Simulation summary

* inverse Heusler Mn2CoGe, ε_[001] = +1%, uniaxial: LDA magnetic moment per atom 0.7 Bohr magnetons per atom [experiment: unstrained Mn2CoGe (F-43m): saturation moment per atom = 0.7475 μB (polycrystal, 5 K, SQUID)]
* Fe4Ta2O9 (No. 165), (0001) biaxial strain, ε_∥ = +1.5%, ε_⊥ = 0: PBE magnetic moment per atom 1.1 Bohr magnetons per atom
* CoNi4Pd5 (P-6m2), on the lattice of CoNi4Cu5: r²SCAN magnetic moment per atom 0.6 Bohr magnetons per atom
* Na2V2O5F2 (No. 15): r²SCAN magnetic moment per atom 0.0 Bohr magnetons per atom
* CoAg (No. 221): SCAN magnetic moment per atom 1.0 Bohr magnetons per atom
* RuNi2Ga (No. 225), at 4 gigapascals: PBE magnetic moment per atom 0.3 Bohr magnetons per atom
* MnSnO3 (manganese metastannate) (No. 161): PBE magnetic moment per atom 0.0 Bohr magnetons per atom
* Ti2CoCu (No. 123): WC magnetic moment per atom 0.1 Bohr magnetons per atom
* MnO2 (Pnnm), +3% uniaxial strain along [001], other dimensions held: PBEsol magnetic moment per atom 0.0 Bohr magnetons per atom
* AuNi3 (R-3m): WC magnetic moment per atom 0.4 Bohr magnetons per atom [experiment: Ni0.75Au0.25 (alloy, Fm-3m): saturation moment per atom = 0.32 μB (quenched solid solution, from saturation magnetisation extrapolated to 0 K)]
* CrGaS2Cl2, sheet: PBEsol magnetic moment per atom 0.5 Bohr magnetons per atom
* Pr2CN2O2 (No. 164), ε_[11-20] = +1.5%, uniaxial: PBEsol magnetic moment per atom 0.6 Bohr magnetons per atom
* CoNi3 (P63/mmc): PBEsol magnetic moment per atom 0.9 Bohr magnetons per atom [experiment: Co0.25Ni0.75 (alloy, Fm-3m): saturation moment per atom = 0.89 μB]
* BiVSe4 (P-6m2): r2SCAN+rVV10 magnetic moment per atom 0.2 Bohr magnetons per atom
* CaMnSSe (No. 160): LDA (remark: not the ground state) magnetic moment per atom 1.2 Bohr magnetons per atom
* Fe3Co3Si2 (No. 160), biaxial ε_∥ = +1%, (0001) plane: PBEsol magnetic moment per atom 1.3 Bohr magnetons per atom [experiment: unstrained Fe1.5Co1.5Si (alloy, Fm-3m): saturation moment per atom = 1.405 μB (1.8 K, SQUID magnetometry)]
* ZrFe6Ge6 (No. 191), ↑↓↑↓ spin stacking of (0001) planes: PBEsol magnetic moment per atom 0.0 Bohr magnetons per atom
* Ba2La2Ni4O11 (No. 65): r²SCAN magnetic moment per atom 0.2 Bohr magnetons per atom
* ZnNiF5 (No. 14): r²SCAN magnetic moment per atom 0.0 Bohr magnetons per atom
* Pd2Co7Sn3 (No. 156): rSCAN magnetic moment per atom 0.9 Bohr magnetons per atom
* V2CN (No. 164), ε_[0001] = -2%, uniaxial: PBEsol magnetic moment per atom 0.1 Bohr magnetons per atom
* wurtzite manganese monotelluride (No. 186), at 3 gigapascals: HSE06 magnetic moment per atom 2.5 Bohr magnetons per atom
* Mn6PbGeC2 (No. 123): r²SCAN magnetic moment per atom 1.6 Bohr magnetons per atom
* VSnS4 (No. 164), [1-100] axis strained by +2%, remaining dimensions unchanged: LDA magnetic moment per atom 0.2 Bohr magnetons per atom